VFe2Si (Fm-3m): theory against experiment

Lattice constant a: measured: 5.675 Å (L2_1); 5.67 Å (L2_1) | calculated: DFT-PBEsol 5.56 Å
Volume: measured: 11.15 Å³/atom (diffraction) | calculated: DFT (LDA) 10.48 Å³/atom; WC 10.89 Å³/atom; PET-OMat-S (machine-learned potential) 11.13 Å³/atom; DFT-PBEsol 10.74 Å³/atom; DFT-PBE 11.17 Å³/atom; SCAN 10.8 Å³/atom; DFT-r2SCAN 11.15 Å³/atom